Calculated properties

compound & space group & measured & functional & result \\
\hline
Th$_{2}$S$_{3}$ & Pnma, no. 62 & a = 10.99, b = 3.96, c = 10.85 Å (diffraction, on the paper's own axes) & DFT (PBEsol) & a 10.783 Å; b-axis lattice constant 3.901 Å; c 10.651 Å \\
KEuGeS$_{4}$ & P2$_{1}$, no. 4 & - & r2SCAN meta-GGA & a 6.669 Å; b-axis lattice constant 6.751 Å; c 8.628 Å; interaxial angle β 107.30 deg \\
CaSi2B2O8 & Pnma & a = 8.037, b = 7.722, c = 8.757 Å (298 K, diffraction, on the paper's own axes) & DFT (PBEsol) & a 8.048 Å; b-axis lattice constant 7.730 Å; c 8.771 Å \\
orthorhombic IrSi & - & a = 5.558, b = 3.211, c = 6.273 Å (diffraction, on the paper's own axes) & DFT-LDA & a 5.497 Å; b-axis lattice constant 3.227 Å; c 6.218 Å \\
fcc Sr & - & a = 6.08 Å (fcc, 298 K) & revPBE+D3 & a 5.953 Å \\
AuIn2 & Fm-3m & a = 6.51 Å (CaF2 type) & PBE0 & a 6.571 Å \\
Ba$_{3}$ThSe$_{7}$ & Imm2, no. 44 & - & B3LYP & a 5.942 Å; b-axis lattice constant 12.778 Å; c 9.781 Å \\
α-CdSO4 & - & a = 6.558, b = 4.698, c = 4.719 Å (diffraction, on the paper's own axes) & DFT (PBE) & a 6.567 Å; b-axis lattice constant 4.869 Å; c 4.897 Å \\